At the hybrid DFT (HSE06) level, In4N12P6S (space group Cm) shows a calculated band gap of 1.52 eV. At the hybrid DFT (HSE06) level, F6MgO2V2 (space group P1) shows a calculated band gap of 2.74 eV. According to GW (G0W0@r2SCAN), chalcopyrite lithium indium telluride has a calculated band gap of 2.74 eV. In experiments on it, the band gap is 1.5 eV (tetragonal, direct). According to hybrid DFT (HSE06), GeClF (space group P1) has a calculated band gap of 5.17 eV. According to DFT (r2SCAN), Ta4MnNi (space group I422) has a calculated band gap of 0.00 eV. At the r2SCAN+rVV10 level, ZnInCl5 (space group C2/c) shows a calculated band gap of 3.02 eV. At the r2SCAN+rVV10 level, C13H17NO3 (space group P-1) shows a calculated band gap of 4.12 eV. According to hybrid DFT (HSE06), C8H2O3Cl2 (space group C2/c) has a calculated band gap of 3.51 eV. At the DFT (r2SCAN) level, TmNiSb (space group F-43m) (remark: 4f levels left out) shows a calculated band gap of 0.36 eV. When it is measured, the band gap is 0.26 eV (polycrystal, 97% dense, Arrhenius fit of the intrinsic resistivity above 750 K). According to DFT (r2SCAN), Sr4RhPd (space group C2/c) has a calculated band gap of 0.00 eV. At the GW (G0W0@r2SCAN) level, BiLi3O4 (space group P42/mnm) shows a calculated band gap of 3.17 eV. According to hybrid DFT (HSE06), F5GaK2 (space group C2/m) has a calculated band gap of 8.33 eV. At the hybrid DFT (HSE06) level, CsNaFe2I8 (space group P-3) shows a calculated band gap of 2.34 eV. At the DFT (r2SCAN) level, F2LiNbO2 (space group P21/c) shows a calculated band gap of 4.00 eV. At the DFT (r2SCAN) level, Ir2AgB2 (space group I4/mmm) shows a calculated band gap of 0.00 eV. At the hybrid DFT (HSE06) level, BaLaPtTe3 (space group Cmcm) shows a calculated band gap of 0.00 eV.